Computed values

PBEsol run on ordered Ge₀.₁₂₅Si₀.₈₇₅ (space group R3), (0001) in-plane biaxial strain of -1.5% finished: cell volume per atom = 18.0 Å³ per atom
MACE-MPA-0 (machine-learned potential) run on Bi₃AlO₆ (bismuth aluminum oxide) (space group Imm2) finished: cell volume per atom = 15.0 Å³ per atom
PBE run on high quartz (silica), (0001) in-plane biaxial strain of -1% finished: cell volume per atom = 13.9 Å³ per atom; vs experimental value: unstrained SiO2 (P6222): volume 13.23 Å³/atom (diffraction)
SevenNet-0 (machine-learned potential) run on MgH₄As₂O₈ (space group P-1) finished: cell volume per atom = 12.6 Å³ per atom